Calculated properties

[AMSET without the carriers' screening of phonons (r²SCAN's bands fitted to HSE06's, with spin-orbit coupling)] HgBeSe2 in I-42d: electron mobility at 600 K (AMSET) = 70 cm² V⁻¹ s⁻¹, (S²σ)_max (n-type, T = 600 K, AMSET) = 2.9 μW/(cm K²), n-type Seebeck coefficient S (10¹⁹ cm⁻³, 600 K, AMSET) = -171 μV/K, maximum figure of merit zT under electron doping at 600 K using an assumed lattice thermal conductivity = 0.15, μe (AMSET, 600 K, second-best axis) = 74 cm² V⁻¹ s⁻¹, polar optical phonon scattering rate of electrons in the pure crystal at 600 K = 135.9 per ps
[r²SCAN+U] Ba4Y2Fe2O11 in Pmc21: ρ_calc = 5.65 g cm⁻³, energy relative to competing phases = 12 meV per atom
[r²SCAN+rVV10] TiS (titanium(II) sulfide) in P-6m2: formation energy from the elements = -1.70 eV per atom; vs measured: TiS (P63/mmc): formation enthalpy -269.8 kJ/mol (thermochemical tables of Kubaschewski et al.)
[r²SCAN] KMgBO3 in P2_13: B0 = 62 GPa
[derived from AMSET without the carriers' screening of phonons (r²SCAN's bands fitted to HSE06's, with spin-orbit coupling), and from the phonons' Boltzmann equation (r²SCAN+rVV10)] Ag2GaBS4 in I-4: ZT_max (p-type, T = 600 K, κph scaled from 300 K) = 0.92
[r²SCAN, for the best-conducting or the mean polarisation] Y3Ni6Zn2 in Im-3m (remark: above a zero of ε1 at 0.32 eV that is too damped to count): lowest plasmon resonance energy (max-conductivity or avg. polarization) = 13.37 eV
[r²SCAN+U] Li4Ni3Ti3Sb2O16 in C2/m: formation energy from the elements = -2.27 eV per atom
[r²SCAN] C14 Laves phase DyMg2: volume per atom = 25.7 Å³/atom; vs measured: volume 25.53 Å³/atom (diffraction)
[HSE] MgMnSe2 in R-3m: calculated band gap = 2.39 eV
[r²SCAN] MnAl2Si in P2_1/c: volume per atom = 14.8 Å³/atom
[spin-polarised G0W0@r²SCAN (with PBEsol+U's spin-orbit coupling added)] CaV3O8 in C2/m, start: r²SCAN: spin–orbit-corrected G₀W₀(r²SCAN) bandgap = 1.53 eV, conduction band edge spin splitting (r2SCAN+G0W0 with SOC) = 0.47 eV, energy of the lowest unoccupied d level above the conduction band minimum (G0W0 on r2SCAN, with SOC) = 0.00 eV
[r²SCAN+rVV10] ordered HgTe0.75Se0.25 in Pmn2_1: magnetic moment per atom = 0.00 μB per atom
[at 0 K, the Pockels tensor] TiOF2 (titanium oxydifluoride) in P4/mmm: largest component of the clamped Pockels tensor = 0.00 pm/V, maximum ratio of clamped n³r to the dielectric constant in the field direction = 0.00 pm/V, constant-strain EO figure of merit n³r in the most favorable direction = 0.0 pm/V
[r²SCAN] Fe2NiB(010) surface in Pnma: specific surface energy = 2.58 J/m²
[strained cells' levels (r²SCAN, without spin-orbit coupling)] YCuTe2 in P2/m: deformation potential Ξ of the conduction band = 1.7 eV
[r²SCAN] CuAlSeS in I2_12_12_1: ρ_calc = 4.21 g cm⁻³, energy relative to competing phases = 9 meV per atom, E_coh per atom = 4.10 eV per atom
[r²SCAN with the coupling to phonons] CaLa2Cu6 in P6/mmm: electronic heat capacity coefficient calculated with r2SCAN, after any correction for spin-orbit interaction = 18.42 mJ/(mol K²)
[r²SCAN+U] In3CrO6 in R-3 (remark: the magnetic order is undecided): magnetic moment per atom = 0.00 μB per atom
[r²SCAN+rVV10] Ta7W in R-3m: formation energy from the elements = -0.02 eV per atom
[HSE06 with spin-orbit coupling] HfTeS in P3m1: Eg (HSE06+SOC) = 0.04 eV, E_inv (HSE06, negative for inverted bands) = 0.85 eV
[r²SCAN] YAu6Si2 in P4/mmm: clean-limit coherence length (r2SCAN) = 864 nm, intrinsic London penetration depth calculated with r²SCAN = 47 nm, λ⟨ω²⟩ (r2SCAN) = 115 meV², logarithmic average phonon frequency ω_log in r2SCAN = 7.7 meV
[r²SCAN] SrZr(BO3)2 in R-3: B0 = 110 GPa
[r²SCAN+U] NiGeO3 in R-3 (remark: without scattering by spins): lattice thermal conductivity along the a axis at 300 K from the Boltzmann transport equation with r2SCAN+U = 18.88 W/(m K), lattice contribution to the thermal conductivity along b at 300 K (Peierls–Boltzmann equation, r2SCAN with a Hubbard U correction) = 18.88 W/(m K), κph ∥ c (300 K, BTE, r2SCAN with Hubbard U) = 16.77 W/(m K), largest eigenvalue of κ_lat (r2SCAN+U, phonon BTE, T = 300 K) = 18.88 W/(m K), κl,avg (300 K, isotopically pure, BTE, r²SCAN+U) = 18.61 W/(m K)
[HSE] Ge2SiSb3 in C2/m: calculated band gap = 0.57 eV